Calculated properties

Compound  Space group  Case  Method  Calculated band gap [eV]  lab value
Zn3Mg2S2Te3  R3m  -  AM05  0.68  -
AlGa3P3N  Pmm2  -  M06-SX  0.72  -
ZnNaAsO4  I-4  -2% strain applied along the [100] axis  DFT-HSE06  4.99  -
Nb3SeTe8  C2/m  under +1.12% shear between [100] and [010]  optB88-vdW  0.00  -
AgCsSe  P4/nmm  -  DFT-PBEsol  0.65  -
ordered LaAl0.25Ga0.75  Cm  -2% (001) biaxial strain  DFT-r2SCAN  0.00  -
Pb2SnZn3Co6  Immm  -  DFT-r2SCAN  0.00  -
Ga2In5N7  R3m  -  DFT-HSE06  0.79  -
Cu3NiLa2  Pmm2  -  DFT (LDA)  0.00  -
TiTaSb  I4/mmm  -  r2SCAN+SOC  0.00  -
Mo2W4C3Si3  P3m1  -  DFT-HSE06  0.00  -
PbHfO3  C2/m  -  DFT-PBEsol  2.13  PbHfO3 (perovskite, Pbam): band gap = 3.4 eV (optical measurement)